compound  space group  system  theory  remark  result  experiment
monoclinic ZrVSiGe  Pm, No. 6  -  PET-MAD-S 1.6 (machine-learned potential)  -  VRH shear modulus G 77.98 GPa; aggregate Young's modulus Y (VRH) 197.0 GPa  -
orthorhombic Ta2VMoS8  Pmm2, No. 25  -  PBE+D3(BJ)  -  electronic DOS in a window of about ±0.4 eV centered on the Fermi energy 0.540 states/eV per atom  -
rhombohedral Pb3Zn2S4Se  R3m, No. 160  -  GGA-PBEsol  -  electron band mass 0.23 m0  -
trigonal Ge2SbInTe5  P3m1, No. 156  P3m1 order with 30% unlike pairs  rVV10  -  electronic DOS in a window of about ±0.4 eV centered on the Fermi energy 0.282 states/eV per atom; total energy minus that of the P3m1 configuration in which 20% of pairs are unlike -2.397 meV atom⁻¹  -
elpasolite Cs2LiLaCl6  Fm-3m  -  SCAN  doubtful: it includes the strain energy of another functional's geometry  formation energy per atom -2.47 eV per atom  -
3C-SiC  F-43m  -  WC  -  average volume per atom 10.3 Å^3/atom  volume = 10.35 Å³/atom (diffraction)
orthorhombic SiO2 (silica)  Pccn, No. 56  +3% biaxial strain in the (100) plane  non-SCC DFTB (tight binding)  -  average volume per atom 13.4 Å^3/atom  unstrained SiO2 (P3221): volume = 12.56 Å³/atom (diffraction)
tetragonal SrBeTiPb2  P4/nmm, No. 129  -  GGA-PBEsol  -  electronic DOS in a window of about ±0.2 eV centered on the Fermi energy 0.636 states/eV per atom; spin polarization around the Fermi energy -13.33 %; maximum local spin moment 0.869 Bohr magnetons  -
cinnabar-type mercury selenide  -  -  HSE  -  theoretical direct band gap 1.276 eV  HgSe (F-43m): band gap = 0.0 eV (zero-gap material)
tetragonal CeO2 (ceria)  I41/amd, No. 141  -  r²SCAN  -  theoretical VBM–CBM gap 2.00 eV  CeO2 (Fm-3m): band gap = 3.2 eV (bulk)
rock-salt LiCl  Fm-3m  +1% uniaxial strain along [111]  r²SCAN  -  theoretical direct band gap 7.211 eV  unstrained LiCl (rock salt, Fm-3m): band gap = 9.4 eV (mostly low-temperature values)
monoclinic ordered Si0.5Ge2.5P4  Pm, No. 6  -  PET-MAD-S 1.6 (machine-learned potential)  -  lowest Γ-point phonon frequency excluding acoustic modes (imaginary reported as negative) -128.8 1/cm  -
BaTiO3  Amm2  +1.2% biaxial strain in the (001) plane  GGA-PBEsol  -  average volume per atom 13.1 Å^3/atom  unstrained BaTiO3 (Amm2): volume = 12.87 Å³/atom (diffraction)
chalcopyrite cadmium tin arsenide  -  -  revTPSS  -  average volume per atom 28.5 Å^3/atom  -
BaCaTi2O6  Imm2  -2% biaxial strain in the (001) plane  MACE-MPA-0+D3(BJ) (machine-learned potential)  -  average volume per atom 11.9 Å^3/atom  -
CaBiS2F  P4/nmm  -  PBE+D3(BJ)  doubtful  static k value 68.1  -